cotunnite SrF2: calculated and measured properties

### Bulk modulus
| source | value | notes |
|---|---|---|
| PET-OMAD-S (machine-learned potential) | 67.96 GPa | calculated |
| r2SCAN meta-GGA | 74 GPa | calculated |
| DFT (PBEsol) | 70.52 GPa | calculated |
| measured | 74 GPa | powder, diamond-anvil X-ray diffraction |